DFT results

When gallium vanadate (space group Cmcm, No. 63) is calculated with DFT-r2SCAN, the volume is 12 Å³ per atom. When MgZnSSe (space group Pmm2, No. 25) (+1% (001) biaxial strain) is calculated with DFT-HSE06, the calculated band gap is 3.1 eV. We ran DFT-PBEsol on BaYZn₄ (space group C2/m, No. 12) and found that its density of states within about 0.4 eV of the Fermi level is 0.763 states/eV per atom. When ScNbCo₄ (space group F4̄3m, No. 216) (+1% (110) biaxial strain) is calculated with DFT-HSE06, the lowest optical phonon at the zone centre (negative if imaginary) is 42.52 cm⁻¹. When Cs₂MoF₅ (space group P4/mmm, No. 123) (-1.5% (001) biaxial strain) is calculated with r2SCANh (remark: not the ground state), the magnetic moment is 0.4 μB per atom. We ran DFT-HSE06 on TiY3N4 (space group Pm) and found that its volume is 16 Å³ per atom. When Ir₄SbAs₃Se₄ (space group R3, No. 146) is calculated with DFT-r2SCAN, the volume is 18 Å³ per atom. When NdTeF (space group Cmme, No. 67) is calculated with DFT-PBEsol, the magnetic moment is 0.0 μB per atom. We ran DFT-r2SCAN on CuPtF₆ (space group R3̄, No. 148) (uniaxially strained by -1% along [0001]) and found that its volume is 12 Å³ per atom. Measurements on unstrained CuPtF6 (P-1) find a volume of 12.28 Å³/atom (diffraction). We ran MN15-L on Mg2SeTe (space group R3m) and found that its calculated smallest direct gap is 2.446 eV. We ran DFT-r2SCAN on Hg₄Zn₂S₃Se₃ (space group P3m1, No. 156) (-2.25% (0001) biaxial strain) and found that its volume is 25 Å³ per atom. We ran DFT-PBEsol on LiZnBiF₆ (space group P3, No. 143) and found that its bulk modulus is 60 GPa. When YAl₂InO₆ (space group R3̄, No. 148) is calculated with DFT (LDA) (remark: doubtful), the hole mass (harmonic mean over directions) is 4.034 m_e. When CaCuMnGe₂ (space group I4̄m2, No. 119) is calculated with DFT-HSE06, the lowest optical phonon at the zone centre (negative if imaginary) is 83.10 cm⁻¹. When Cd3Zn3S4Se2 (space group P3m1) is calculated with DFT-PBEsol, the lowest optical phonon at the zone centre (negative if imaginary) is 27.49 cm⁻¹. We ran PET-OMat-S (machine-learned potential) on MgZnCdGe3As6 (space group P1) and found that its volume is 25 Å³ per atom.